Calculated properties

Calculations on CuPt-ordered InGaP2 [R3m] with GGA-PBEsol yield a V/N of 23 Å^3/atom.

Calculations on VW2Si6 [C2/m] with PET-OMat-S (machine-learned potential) yield a V/N of 13 Å^3/atom.

In experiments on unstrained Cu2ZnGeSe4 (I-42m), the volume is 21.73 Å³/atom (diffraction). With PET-OMat-S+D3(BJ) (machine-learned potential), we obtain for kesterite Cu₂ZnGeSe₄ (-0.75% biaxial strain in the (001) plane) a V/N of 21 Å^3/atom.

Calculations on Hg₅SSe₄ [R3m] with Stillinger-Weber (force field) yield a V/N of 27 Å^3/atom.

Calculations on Pb₈S₂Se₃Te₃ [Pmm2] with GGA-PBE yield a V/N of 32 Å^3/atom.

Calculations on Ge₂As₂S₂Te₃ [Cm] with r²SCAN yield a V/N of 28 Å^3/atom.

Calculations on B₄N₂AsP [P1] (+2% uniaxial strain along [001]) with GGA-PBEsol yield a V/N of 10 Å^3/atom.

Calculations on the potassium lanthanum zirconium oxide KLaZr₂O₆ [Amm2] with MACE-MPA-0 (machine-learned potential) yield a V/N of 15 Å^3/atom.

With MACE-MPA-0 (machine-learned potential), we obtain for the barium niobium tin oxide Ba₂NbSnO₆ [P4/mmm] a V/N of 15 Å^3/atom.

Calculations on the hafnium zirconium titanium oxide HfZrTi₂O₈ [C2/m] with SevenNet-0 (machine-learned potential) yield a V/N of 10 Å^3/atom.

With PET-OMAD-S (machine-learned potential), we obtain for the aluminum tantalum niobium oxide Al₂TaNbO₈ [P2] a V/N of 10 Å^3/atom.

Calculations on the potassium magnesium arsenide KMgAs [P4/nmm] with GGA-PBEsol yield a V/N of 26 Å^3/atom.